DFT results

CoNi3Si4 [R3], +3% biaxial strain in the (11-20) plane, other dimensions held | DFT (PBEsol) | DOS within ~0.2 eV of E_F 0.347 states/eV per atom | elastic strain energy 27.28 meV atom⁻¹ | avg. in-plane stress (+ = tension) 12.23 GPa
copper selenide Cu3Se2 [R32], (0001) biaxial strain, ε = +1.2% | PET-OMAD-S (machine-learned potential) | cell volume per atom 16 Å³/atom; vs experiment: unstrained Cu3Se2 (P-421m): volume = 17.56 Å³/atom (diffraction)
Ni2Se3 [R-3] | DFT (PBEsol) | cell volume per atom 17 Å³/atom
NbMoTi2O8 [C222], -4.5% biaxial strain in the (001) plane | HSE06 hybrid DFT | net magnetic moment μ 0.2 μB/atom
SrHOBr [C2/m] | r2SCAN meta-GGA | unit cell dimension a 11.07 angstrom | length of lattice vector b 4.303 angstrom | length of lattice vector c 7.292 angstrom | theoretical density 3.688 g/cm3 | ⟨d_NN⟩ 1.835 angstrom | conventional-cell β 106.9 °
intermetallic Fe4Co4PtNi [Amm2], uniaxial [001] strain of -4.5% | mBEEF | net magnetic moment μ 1.9 μB/atom
Ag8In2SnPbSb4 [Cmmm] | r2SCAN meta-GGA | cell volume per atom 23 Å³/atom
intermetallic FePt2Ag [P4/mmm] | EAM (force field) | minimum optical phonon frequency ω_min at the Γ point (imaginary modes negative) 70.23 cm-1
Pb3S2Te [P-3m1], P3m1 ordered phase, 33% dissimilar pairs | B1WC | calculated bandgap energy 1.0 eV
C40 moly disilicide, uniaxial [11-20] strain of -1.5% | HSE06 hybrid DFT | calculated bandgap energy 0.5 eV
intermetallic MnFeCo3Ni3 [Cccm] | r2SCAN meta-GGA | unit cell dimension a 6.890 angstrom | length of lattice vector b 7.224 angstrom | length of lattice vector c 7.187 angstrom | theoretical density 8.609 g/cm3 | ⟨d_NN⟩ 2.476 angstrom | minimum first-shell distance around Fe 2.487 angstrom
europium platinum germanide EuPtGe3 [I4mm], +0.75% shear, axes [100] and [001] | DFT (PBEsol) | DOS within ~0.2 eV of E_F 0.787 states/eV per atom | spin polarization near the Fermi level 59.07 % | largest local magnetic moment (spin contribution) 6.517 Bohr magnetons | elastic strain energy 0.132 meV atom⁻¹ | shearing stress 0.279 GPa
MnAl [Pm-3m], -0.75% uniaxial strain along [111] | DFT (PBEsol) | DOS within ~0.2 eV of E_F 1.050 states/eV per atom | average electron speed at the Fermi level 2.652 10⁵ m/s | spin polarization near the Fermi level -83.42 % | largest local magnetic moment (spin contribution) 1.845 Bohr magnetons | elastic strain energy 0.646 meV atom⁻¹ | uniaxial stress (tension positive) -2.103 GPa; vs experiment: unstrained MnAl (τ, P4/mmm): ordered moment = 1.94 μB (for Mn)
Hf2MnPt9 [P4/mmm], spins ferromagnetic | r2SCAN meta-GGA | net magnetic moment μ 0.4 μB/atom
MnNi2Al4 [R-3m] | DFT (PBEsol) | cell volume per atom 13 Å³/atom
magnesium zirconium telluride MgZrTe2 [P63/mmc], pressurized to 0.5 GPa | PET-OMAD-S (machine-learned potential) | cell volume per atom 24 Å³/atom
PbFCl-type CaFCl, (001) biaxial strain, ε = +1.2% | HSE06 hybrid DFT | unit cell dimension a 3.930 angstrom | length of lattice vector c 6.792 angstrom | theoretical density 2.993 g/cm3 | ⟨d_NN⟩ 2.572 angstrom | minimum first-shell distance around Cl 2.989 angstrom | distance from Cl to its farthest first-shell neighbor 3.404 angstrom; vs experiment: unstrained CaFCl (P4/nmm): a = 3.894, c = 6.818 Å
intermetallic Fe2CoNi5 [Pmmm] | DFT (PBEsol) | unit cell dimension a 3.467 angstrom | length of lattice vector b 3.527 angstrom | length of lattice vector c 6.922 angstrom | theoretical density 9.107 g/cm3 | ⟨d_NN⟩ 2.446 angstrom | minimum first-shell distance around Co 2.437 angstrom
Cu2GeSSe2 [Cmc21] | r2SCAN meta-GGA | ΔH_f -0.3 eV/atom
intermetallic BaZnPbGa2 [Imm2] | r²SCAN+SOC | DOS within ~0.2 eV of E_F 0.297 states/eV per atom
yttrium indium nitride Y3In2N5 [Immm] | DFT (PBEsol) (remark: doubtful) | average high-frequency dielectric constant 10.29 | long-wavelength refractive index n_∞ averaged over polarisation directions 3.208
thallium cadmium chromium bromide TlCdCrBr6 [P312], fixed TlCdCrCl6 cell | HSE06 hybrid DFT | net magnetic moment μ 0.3 μB/atom
zinc hafnium oxide ZnHfO3 [R-3] | DFT (PBEsol) (remark: doubtful) | length of lattice vector c 13.96 angstrom
La4Y4SnGe3O2 [Amm2] | DFT (PBEsol) | cell volume per atom 24 Å³/atom
intermetallic Ta2Ru [C2/m], uniaxial [100] strain of -2.4% | r2SCAN meta-GGA | calculated bandgap energy 0.0 eV
RuPtNiAl [F-43m] | DFT (PBEsol) | cell volume per atom 13 Å³/atom
intermetallic Ta6W5Al [Immm] | HSE06 hybrid DFT | calculated bandgap energy 0.0 eV
intermetallic PtPdAgIn [Pmmm] | optPBE-vdW | calculated bandgap energy 0.0 eV
MgCuGaTe3 [Cm] | HSE06 hybrid DFT | elastic Debye temperature θ_D 213.5 K
CsKCuBrCl6 [P42/mmc] | HSE06 hybrid DFT | theoretical density 2.776 g/cm3 | ⟨d_NN⟩ 2.561 angstrom | unit cell dimension a 7.627 angstrom | length of lattice vector c 10.86 angstrom
Ge7Si6C [R3m] | MACE-MPA-0 (machine-learned potential) | bulk modulus B 75 GPa
intermetallic YbCo2Ga2 [I4/mmm], -3% (001) biaxial strain, out-of-plane dimension fixed | MACE-MPA-0 (machine-learned potential) | elastic strain energy 18.68 meV atom⁻¹ | avg. in-plane stress (+ = tension) -6.473 GPa